With DFT (PBE), we obtain for DyReB2 (dysprosium rhenium boride) (space group No. 62) a formation energy from the elements of -0.53 eV atom⁻¹.
Calculations on GdBi2I4Br (space group No. 11) with r2SCAN+rVV10 yield a theoretical density of 6.25 g/cm3, an energy relative to the most stable decomposition products of 31 meV atom⁻¹ and an E_coh of 3.11 eV atom⁻¹.
With r2SCAN+rVV10, we obtain for ClO2F (space group P1) a V/N of 16.0 Å3/atom.
When PdGa (P213) is measured, the formation enthalpy is -143.2 kJ/mol (powder, direct synthesis calorimetry). Calculations on PdGa intermetallic (space group No. 198) with the RPA on formation and cohesion (on PBEsol's orbitals) yield a RPA formation energy of -0.73 eV atom⁻¹ and an E_coh (RPA) of 3.82 eV atom⁻¹.
With PBEsol+DMFT at 600 K, paramagnetic, we obtain for K2PbMnS4 (space group I222) (double counting: following, kelvin: 600) a DMFT band gap in the paramagnetic phase of 0.0 eV, a largest PM-state long-lived site magnetic moment along one axis calculated with DMFT of 3.5 Bohr magnetons and a largest single-axis instantaneous local moment from dynamical mean-field theory of 3.72 Bohr magnetons.
Calculations on Ba3RhPt2As3 (barium rhodium platinum arsenide) (space group No. 189) with r2SCAN meta-GGA yield a theoretical density of 8.06 g/cm3, an E_coh of 4.55 eV atom⁻¹ and a total density of states (TDOS) at E_F of 0.98 per eV per atom.
With an independent-particle absorption spectrum (r2SCAN, shifted to HSE06's gap), we obtain for Li2C2O4 (space group P-1) (gap: HSE06, wavelength: 589, thickness: 500) an Abbe number (ν_d) of 49.8.
With r2SCAN+rVV10, we obtain for TaWC2 (tantalum tungsten carbide) (space group No. 166) a V/N of 10.7 Å3/atom.